DFT results

Within DFT-r2SCAN, MnNa$_2$P [P4/nmm, no. 129] is found to have a volume of 23 Å³/atom.
VReCl6 [P312] was studied in r2SCAN+U, where its volume equals 25 Å³/atom.
cubic cesium tin trichloride was studied in DFT-HSE06, where its theoretical least direct gap equals 1.30 eV and its theoretical band gap with spin-orbit coupling equals 0.94 eV. When it is measured, the band gap is 2.83 eV (cubic perovskite, powder, 300 K, UV-visible diffuse reflectance).
MnNbO$_6$Sb [P$\bar{4}$2$_1$m, no. 113] was studied in r2SCAN+U, where its density equals 5.71 g/cm³ and its energy above competing phases equals 35 meV/atom.
YB$_3$O$_6$ (yttrium metaborate) [R3, no. 146] was studied in DFT-r2SCAN, where its density equals 4.46 g/cm³, its energy above competing phases equals 66 meV/atom and its cohesive energy equals 6.87 eV/atom.
Within derived from G₀W₀@HSE06, Al$_3$CO$_4$Sc [R3m, no. 160] (start: HSE06) is found to have a widening of HSE06's gap by G0W0 of 1.05 eV.
Within r2SCAN+U+V (U and V by linear response), AlBFeO$_4$ [Pnma, no. 62] (element: Fe) is found to have a band gap by r2SCAN+U+V of 5.48 eV.
Ga2TeS2 [I41md] was studied in HSEsol, where its theoretical least direct gap equals 3.11 eV, its density equals 4.36 g/cm³ and its energy above competing phases equals -19 meV/atom.
FH$_2$O$_2$Y [P2$_1$/m, no. 11] was studied in r2SCAN+rVV10, where its density equals 4.17 g/cm³, its energy above competing phases equals -14 meV/atom and its cohesive energy equals 5.30 eV/atom.
Ba5Ti3O11 [Amm2] was studied in derived from the RPA on formation and cohesion (on PBEsol's orbitals), where its formation energy per O atom by the RPA equals -5.61 eV.
Within r2SCAN+rVV10, Bi$_2$I$_2$Mg [R$\bar{3}$m, no. 166] is found to have a net magnetic moment of 0.0 μB/atom.
CsPbI$_3$ (cesium lead triiodide) [P$\bar{1}$, no. 2] was studied in DFT-HSE06, where its theoretical least direct gap equals 3.76 eV.
Within r2SCAN+rVV10, Cl$_4$F$_2$Rb$_2$V [C2/m, no. 12] is found to have a largest atomic moment of 0.73 μB, a magnetisation of 0.00 T and a lead of parallel spins over the best other order of -1 meV per magnetic atom.
LaS2 [Pnma] was studied in DFT-r2SCAN, where its formation energy equals -2.1 eV/atom. Experimentally, LaS2 (phase not stated) has a formation enthalpy of -656 kJ/mol, or -2.27 eV/atom (298 K).
Within DFT-PBEsol, Fe2Ni3S2 [R-3m] is found to have a density of 6.61 g/cm³ and a states at Fermi level of 1.06 per eV per atom.
EuRh$_2$Si$_2$ [I4/mmm, no. 139] was studied in DFT-r2SCAN, where its bulk modulus equals 122 GPa.
LiMgPt$_2$ [P4/mmm, no. 123] (NSP calculation) was studied in DFT-r2SCAN, where its shear modulus equals 56 GPa and its Young's modulus equals 147 GPa.
Within DFT-r2SCAN, CrF4 [P41212] is found to have a largest atomic moment of 1.54 μB, a magnetisation of 0.39 T and a lead of parallel spins over the best other order of 1.5 meV per magnetic atom.
Within r2SCAN+rVV10, BaFeNO [Cmcm, no. 63] is found to have a density of 6.04 g/cm³ and a cohesive energy of 5.17 eV/atom.
Within r2SCANh, double perovskite MgO$_6$Pb$_2$Te [R$\bar{3}$, no. 148] is found to have a theoretical band gap of 4.2 eV.
Within r2SCAN0, CsF$_6$KZr [F$\bar{4}$3m, no. 216] is found to have a volume of 22 Å³/atom.
AlBNa$_2$O$_4$ [I$\bar{4}$, no. 82] was studied in DFT-r2SCAN, where its density equals 2.98 g/cm³, its energy above competing phases equals 49 meV/atom and its cohesive energy equals 5.49 eV/atom.
F$_6$Fr$_2$NiPd [P4/mmm, no. 123] was studied in r2SCAN+U fit to orders, Monte Carlo, where its Néel temperature by the fit to orders equals 398 K.
Within r2SCAN+rVV10, rock-salt scandium monosulfide [Fm$\bar{3}$m, no. 225] is found to have a net magnetic moment of 0.0 μB/atom.
CoCs$_3$FeO$_5$ [Cmc2$_1$, no. 36] was studied in r2SCAN+U, where its theoretical band gap equals 1.5 eV.
Na$_3$FeO$_4$ (sodium ferrate(V)) [P2$_1$, no. 4] was studied in DFT-PBE, where its net magnetic moment equals 0.4 μB/atom.
Within DFT-r2SCAN, Lu10Mn12CuC18 [R3m] (remark: the magnetic order is undecided) is found to have a net magnetic moment of 0.0 μB/atom.
Within DFT-r2SCAN, AsCoNi [F$\bar{4}$3m, no. 216] is found to have a theoretical band gap of 0.0 eV.
ZrFe4Co6Cu [P4/mmm] was studied in DFT-PBE, where its density equals 8.29 g/cm³, its energy above competing phases equals 46 meV/atom, its cohesive energy equals 5.04 eV/atom and its states at Fermi level equals 0.36 per eV per atom.
Within r2SCAN+rVV10, Rb2PdO2 [Immm] is found to have a shear modulus of 29 GPa and a Young's modulus of 76 GPa.
Li7Rh [Fmm2] was studied in DFT-r2SCAN, where its volume equals 16 Å³/atom.
CoGeNb [Pnma, no. 62] was studied in DFT-PBE, where its volume equals 14 Å³/atom.